DFT-PBEsol gives CGePb<sub>2</sub> (space group R3m) ([0001]–[1-100] shear strain: +5.4%) (remark: doubtful) a mean Fermi velocity of 7.865 10⁵ m/s. r2SCAN+rVV10 gives fcc tin (remark: doubtful) a mean Fermi velocity of 15.73 10⁵ m/s. PW91 gives anti-CdI2-type tantalum hemicarbide (remark: doubtful) a mean Fermi velocity of 4.042 10⁵ m/s. DFT-r2SCAN gives B2 RuZr (space group Pm-3m) (remark: doubtful) a mean Fermi velocity of 6.651 10⁵ m/s. LAK gives CuNi (space group Cmmm) a mean Fermi velocity of 3.516 10⁵ m/s. DFT-PBE gives CdPbZn<sub>2</sub> (space group F-43m) a mean Fermi velocity of 9.990 10⁵ m/s. PBE+D3(BJ) gives FSbSn (space group P-6m2) (remark: doubtful) a mean Fermi velocity of 7.251 10⁵ m/s. DFT-PBE gives CsCl-type RuSi (space group Pm-3m) (fixed AlRu cell) (remark: doubtful) a mean Fermi velocity of 8.019 10⁵ m/s. DFT (LDA) gives LuPd<sub>2</sub> (space group I4/mmm) (remark: doubtful) a mean Fermi velocity of 3.931 10⁵ m/s. WC predicts that bcc aluminum (remark: doubtful) has a mean Fermi velocity of 16.12 10⁵ m/s. DFT-PBEsol gives LaVZn<sub>2</sub> (space group P4/mmm) (remark: not the ground state) a mean Fermi velocity of 2.394 10⁵ m/s, a spin polarisation near the Fermi level of 4.80 % and a largest spin moment on one atom of 1.542 μB. DFT-PBEsol gives manganese telluride (MnTe) (space group P6<sub>3</sub>/mmc) (at p = 4 GPa) a mean Fermi velocity of 2.666 10⁵ m/s and a largest spin moment on one atom of 3.078 μB. Experiment gives MnTe (P63/mmc) an ordered moment of 4.62 μB (for Mn, at 2 K, by neutron diffraction, on a single crystal). DFT-r2SCAN gives SbSn<sub>3</sub> (space group Pm) (fixed Bi<sub>3</sub>Sb cell) (remark: doubtful) a mean Fermi velocity of 7.174 10⁵ m/s. DFT-PBEsol predicts that AuIn<sub>2</sub> (space group P-3m1) (remark: doubtful) has a mean Fermi velocity of 10.64 10⁵ m/s. DFT (LDA) gives hexagonal close-packed nickel (remark: doubtful) a mean Fermi velocity of 2.169 10⁵ m/s. rSCAN predicts that L12 In<sub>3</sub>Y (remark: doubtful) has a mean Fermi velocity of 6.770 10⁵ m/s. DFT-r2SCAN gives Ru<sub>2</sub>TaTi (space group P4/mmm) (+1% (001) biaxial strain) a mean Fermi velocity of 3.174 10⁵ m/s, an energy relative to the unstrained cell of 1.262 meV/atom and a mean in-plane stress, positive in tension of 1.811 GPa. DFT (LDA) gives AuBiCuSn (space group P3m1) (remark: doubtful) a mean Fermi velocity of 7.923 10⁵ m/s. DFT (LDA) predicts that gallium arsenide (GaAs) (space group P6<sub>3</sub>/mmc) has a mean Fermi velocity of 3.754 10⁵ m/s. LDA (VWN) gives PbSiSn<sub>2</sub> (space group Pmm2) (+1.5% (001) biaxial strain) a mean Fermi velocity of 5.418 10⁵ m/s. DFT-PBEsol gives InGaTe2 (space group P4/mmm) (remark: doubtful) a mean Fermi velocity of 7.989 10⁵ m/s. DFT-PBEsol gives CoTi (space group Pm-3m) (remark: not the ground state) a mean Fermi velocity of 3.224 10⁵ m/s, a spin polarisation near the Fermi level of 16.33 %, a largest spin moment on one atom of 0.750 μB and an energy relative to the P-6m2 structure of -369.3 meV/atom. DFT-PBEsol predicts that HfN<sub>2</sub>Zr (space group P-6m2) (+0.8% (0001) biaxial strain) (remark: doubtful) has a mean Fermi velocity of 4.753 10⁵ m/s. DFT (LDA) predicts that SnMgSb2 (space group No. 160) (cell parameters taken from MgSnBi2) has a mean Fermi velocity of 3.351 10⁵ m/s. rSCAN gives TiMoN2 (space group P-6m2) (at 4 GPa) a mean Fermi velocity of 2.474 10⁵ m/s. DFT-r2SCAN gives alpha-Zr (space group P63/mmc) (remark: doubtful) a mean Fermi velocity of 3.410 10⁵ m/s. DFT-PBE gives fcc antimony (space group Fm-3m) (remark: doubtful) a mean Fermi velocity of 13.38 10⁵ m/s. DFT (LDA) gives fcc calcium a mean Fermi velocity of 3.234 10⁵ m/s and an energy relative to the I4/mmm structure of -11.40 meV/atom. DFT-r2SCAN gives Mo<sub>3</sub>Te (space group Fm-3m) (remark: doubtful) a mean Fermi velocity of 2.753 10⁵ m/s. PBE+D3(BJ) gives titanium disulfide (TiS<sub>2</sub>) (space group P-3m1) (+0.75% uniaxial deformation along [11-20]) a mean Fermi velocity of 3.291 10⁵ m/s, an energy relative to the unstrained cell of 0.335 meV/atom and a uniaxial stress, positive in tension of 1.022 GPa. DFT-PBEsol gives rhodium aluminide (RhAl) (space group P6<sub>3</sub>/mmc) (remark: doubtful) a mean Fermi velocity of 4.686 10⁵ m/s. DFT-PBE gives bcc silver a mean Fermi velocity of 13.65 10⁵ m/s.